Within vdW-DF-cx, TaSi<sub>5</sub>C<sub>6</sub> (space group P3m1) (remark: doubtful: it includes the strain energy of another functional's geometry) is found to have a formation energy of -0.14 eV per atom.
Sc3In3YN7 (space group R3m) was studied in r²SCAN, where its electron effective mass equals 0.73 electron masses.
Within DD-r²SCANH, VAg<sub>2</sub>PO<sub>6</sub> (space group C2/m) (ε<sub>biax</sub> = +1% in the (010) plane) is found to have a calculated smallest direct gap of 4.064 eV.
HP3-SiS<sub>2</sub> was studied in PET-OMat-S (machine-learned potential), where its lowest optical phonon at the zone centre (negative if imaginary) equals 108.0 cm⁻¹.
Al<sub>2</sub>CdZnBr<sub>8</sub> (space group P1) was studied in SevenNet-l3i5+D3(BJ) (machine-learned potential), where its bulk modulus equals 8 GPa.
Within HSE, TiNbRu4Rh2Al4 (space group C2/m) is found to have a formation energy of -1.03 eV per atom.
RhZrHf<sub>2</sub> (space group P4/mmm) (-1.6% [110] uniaxial strain) was studied in r²SCAN, where its lattice constant a equals 3.264 Å, its lattice constant c equals 7.389 Å, its density equals 11.63 g/cm³, its mean distance to the nearest neighbour equals 2.866 Å, its shortest distance from Zr to its first shell of neighbours equals 3.093 Å and its longest distance from Zr to its first shell of neighbours equals 3.694 Å.
Within GGA-PBEsol, MoSi2-type PdTi<sub>2</sub> (space group I4/mmm) (ε<sub>biax</sub> = -4.5% in the (100) plane) is found to have a lowest optical phonon at the zone centre (negative if imaginary) of 167.2 cm⁻¹.
Within HSE, AlGaYLa (space group F-43m) is found to have a lowest optical phonon at the zone centre (negative if imaginary) of 137.5 cm⁻¹.
Within HSE, tetragonal WO<sub>3</sub> (space group P4/ncc) (ε<sub>biax</sub> = -2% in the (001) plane) is found to have a calculated band gap of 2.53 eV. Experimentally, unstrained WO3 (phase not stated) has a band gap of 2.8 eV (orthorhombic).
Within AM05, IrPt (space group P4/nmm) (on the lattice of FePt) is found to have a calculated band gap of 0.00 eV.
Nb<sub>4</sub>VN<sub>5</sub> (space group P-6m2) was studied in r²SCAN, where its formation energy equals -1.30 eV per atom.
Within HSE, ZrSc<sub>2</sub>CaO<sub>6</sub> (space group R-3) (remark: doubtful) is found to have a hole mass (harmonic mean over directions) of 1.162 m_e.
BeZn3S4 (space group P-43m) was studied in PET-OMat-S (machine-learned potential), where its longitudinal speed of sound in a polycrystal equals 5.839 km/s, its transverse speed of sound in a polycrystal equals 3.255 km/s and its elastic Debye temperature equals 406.9 K.
AlCu<sub>5</sub>Hf (space group P4/mmm) was studied in M11-L, where its calculated band gap equals 0.00 eV.
AlNi<sub>2</sub>Pd (space group P4/mmm) (-0.5% [001] uniaxial strain) was studied in r²SCAN, where its lowest optical phonon at the zone centre (negative if imaginary) equals 156.0 cm⁻¹.
Within WC, AlNi<sub>2</sub>Nb (space group P4/mmm) is found to have a density of states within about 0.2 eV of the Fermi level of 0.704 states/eV per atom and a mean Fermi velocity of 4.186 10⁵ m/s.
chalcopyrite GaAgTe<sub>2</sub> was studied in r²SCAN+D3(BJ), where its hole mass (harmonic mean over directions) equals 0.164 m_e.
Within LDA, AlGa<sub>4</sub>P<sub>3</sub>As<sub>2</sub> (space group R3m) (ε<sub>biax</sub> = -1.5% in the (10-10) plane) is found to have a calculated band gap of 1.11 eV.
Within TASK, MgGeO<sub>3</sub> (space group R32) (remark: doubtful) is found to have a hole mass (harmonic mean over directions) of 2.798 m_e.
AuBa<sub>2</sub> (space group P-3m1) ([11-20]–[0001] shear strain: +4.5%) was studied in optB86b-vdW, where its calculated band gap equals 0.00 eV.
Within GGA-PBEsol, Sn<sub>4</sub>GaZnRh<sub>6</sub> (space group P6/mmm) is found to have a bulk modulus of 150 GPa.
Within SevenNet-l3i5 (machine-learned potential), PtSnO<sub>4</sub> (space group I4<sub>1</sub>md) is found to have a lowest optical phonon at the zone centre (negative if imaginary) of 40.59 cm⁻¹.
Within BLYP, TiNb2 (space group Fd-3m) (on the lattice of TiW2) is found to have a calculated band gap of 0.00 eV.
Within SG4, TaRbF<sub>6</sub> (space group Fm-3m) (+2% [001] uniaxial strain) is found to have a calculated band gap of 6.54 eV.
Within HSE, AuPdCa<sub>2</sub> (space group Fm-3m) is found to have a lowest optical phonon at the zone centre (negative if imaginary) of 48.84 cm⁻¹.
VSb<sub>2</sub> (space group I4/mcm) (ε<sub>biax</sub> = -2% in the (110) plane) was studied in HISS (remark: without LO-TO splitting), where its highest zone-center phonon equals 293 cm⁻¹.
Within GGA-PBEsol, PtN<sub>2</sub> (space group Pa-3) (ε<sub>biax</sub> = +1.6% in the (001) plane) (remark: without LO-TO splitting) is found to have a highest zone-center phonon of 890 cm⁻¹. In the lab, unstrained PtN2 (Pa-3) shows a highest zone-centre phonon of 892 cm⁻¹ (Raman).
Mg<sub>4</sub>SiGeO<sub>8</sub> (space group P3m1) was studied in SCAN+rVV10, where its calculated smallest direct gap equals 4.676 eV.
Within HSE, CuLa<sub>2</sub> (space group I4/mcm) is found to have a lowest optical phonon at the zone centre (negative if imaginary) of 19.79 cm⁻¹.
RhW (space group P4/nmm) was studied in LDA, where its lowest optical phonon at the zone centre (negative if imaginary) equals 89.84 cm⁻¹.
Within r²SCAN, WP<sub>2</sub> (space group Cmc2<sub>1</sub>) ([010]–[100] shear strain: +2.25%) is found to have a density of states within about 0.2 eV of the Fermi level of 0.166 states/eV per atom, a Drude plasma energy (mean over directions) of 2.351 eV, a resistivity times mean free path, ρλ (mean over directions) of 41.86 10⁻¹⁶ Ω m², an energy relative to the unstrained cell of 3.193 meV/atom and a shear stress of 3.072 GPa.